[GGA-PBEsol] Li2TaNbO6 (space group Amm2): computed band gap = 3.39 eV
[GW (G0W0@PBE)] ScSbSe2Te (space group R3m): computed smallest direct gap = 1.447 eV
[GGA-PBE] CoTi2 (space group P-3m1): volume = 14.7 Å³/atom; vs observed: CoTi2 (Fd-3m): volume = 12.70 Å³/atom (diffraction)
[GGA-PBEsol] ScGa2AlN4 (space group P-42m): mean electron effective mass = 0.27 m_e
[PET-MAD-S 1.6 (machine-learned potential)] B2NP (space group R3m): shear modulus (Hill average) = 163.5 GPa, Young's modulus (Hill average) = 395.4 GPa, elastic constant C11 = 388.5 GPa, elastic constant C12 = 133.4 GPa, elastic constant C13 = 99.00 GPa, elastic constant C33 = 627.6 GPa
[GGA-PBE] WVS4 (space group P-6m2), -1% uniaxial strain along [1-100]: net magnetic moment = 0.13 μB/atom
[DFT-LDA] Na3RbF4 (space group Imma), Imma order with 50% unlike pairs (remark: doubtful): hole mass (harmonic mean over directions) = 1.739 m_e
[PET-OMat-S (machine-learned potential)] ZnIn2S4 (space group Ama2): bulk modulus = 32 GPa
[GGA-PBEsol] GeSi9 (space group R3m), +3% biaxial strain in the (0001) plane: computed smallest direct gap = 0.660 eV
[optB88-vdW] HfSn2Se6, free-standing 2D crystal: ionization energy = 6.44 eV
[Stillinger-Weber (force field)] Cd2HgS3 (space group Imm2) (remark: without LO-TO splitting): highest zone-center phonon frequency = 374 cm-1
[GGA-PBEsol] SnGeSiO6 (space group P2): mean electron effective mass = 0.49 m_e
[optB88-vdW] infinite-layer SrFeO2, spins alternating (100) planes: volume = 13.5 Å³/atom; vs observed: SrFeO2 (P4/mmm): volume = 13.84 Å³/atom (diffraction)
[optB88-vdW] Y2HfTiO7 (space group Cm): mean electron effective mass = 2.45 m_e
[rSCAN] SiCO4 (space group P2_1) (remark: doubtful): hole mass (harmonic mean over directions) = 2.649 m_e
[r²SCAN] Cu2In2S3Se (space group C2), -0.5% biaxial strain in the (001) plane: computed smallest direct gap = 0.296 eV; vs observed: CuInSe0.5S1.5 (alloy, I-42d): band gap = 1.33 eV (film, 295 K, optical transmission)
[GGA-PBEsol] Ti5RhAl10 (space group P4mm): formation energy = -0.49 eV/atom
[MS2] GeSnO3 (space group Pm-3m), on the lattice of GeTiO3: computed band gap = 2.20 eV
[GGA-PBE] Ge3Si3N8 (space group Imm2), +1.5% uniaxial strain along [100]: hole mass (harmonic mean over directions) = 0.764 m_e, energy relative to the unstrained cell = 3.145 meV/atom, uniaxial stress, positive in tension = 7.050 GPa
[MS2] TiHf3O8 (space group C2/m): computed smallest direct gap = 2.785 eV
[HSE06@PBE] Ge3Cl8 (space group P21/c), +1.6% uniaxial strain along [010]: computed smallest direct gap = 2.416 eV
[PET-OMAD-S (machine-learned potential)] SnSi3 (space group P-4m2): elastic constant C44 = 44.48 GPa
[GGA-PBEsol] K2BiNbO6 (space group P4/mmm), at 10 GPa: lattice constant a = 4.005 Å, lattice constant c = 7.994 Å, density = 6.164 g/cm³, mean distance to the nearest neighbour = 2.138 Å, mean distance from the Bi site to its 6 nearest neighbours = 2.026 Å
[PBE+SOC] Sn6Ge3Si (space group R3m): computed band gap = 0.00 eV
[GGA-PBEsol] YZrPt4 (space group F-43m), at 5 GPa: lattice constant a = 7.456 Å, density = 15.39 g/cm³, mean distance to the nearest neighbour = 2.786 Å, shortest distance from Zr to its first shell of neighbours = 3.091 Å, longest distance from Zr to its first shell of neighbours = 3.229 Å, change in volume = -2.294 %
[GGA-PBE] InCuSe (space group Cmme): computed band gap = 0.00 eV
[MACE-MPA-0 (machine-learned potential)] rock-salt CsF, +2% biaxial strain in the (001) plane (remark: without LO-TO splitting): highest zone-center phonon frequency = 119 cm-1; vs observed: CsF (Fm-3m): highest zone-centre phonon = 127 cm⁻¹ (film, far-infrared transmission)
[GGA-PBE] Mn6Ni16Ge7 (space group Fm-3m): largest spin moment on one atom = 3.620 μB
[GGA-PBEsol] FePt4Co3 (space group P-4m2), -0.75% biaxial strain in the (001) plane: strain normal to the (001) plane = 0.857 %
[GGA-PBE] Pd4GeSi (space group P-6m2), at 4.5 GPa: change in volume = -2.668 %
[Tersoff (force field)] wurtzite BeO, +1.2% biaxial strain in the (0001) plane: energy relative to the unstrained cell = 3.554 meV/atom, mean in-plane stress, positive in tension = 6.265 GPa
[r²SCAN] SnWO5 (space group I4mm): volume = 18.5 Å³/atom